r2SCAN meta-GGA run on NaCuMnSe2 (Cm, #8), (001)-plane biaxial strain: -1.6% finished: net spin moment = 0.00 μ_B/atom
HLE17 run on HfS3 (Cmcm, #63), (010)-plane biaxial strain: +2% finished: computed minimum direct band gap = 1.583 eV [observed: HfS3 (monoclinic ZrSe3-type, P21/m): smallest direct gap = 2.3 eV (nanostructure, UV-vis-NIR absorption)]
HSE06 hybrid DFT run on X2-Sc2SiO5 (C2/c), -0.75% biaxial strain in the (001) plane finished: computed minimum direct band gap = 6.484 eV
PET-OMAD-S (machine-learned potential) run on Mg3SnSe2Te2 (P4/mmm, #123) finished: formation enthalpy = -0.80 eV per atom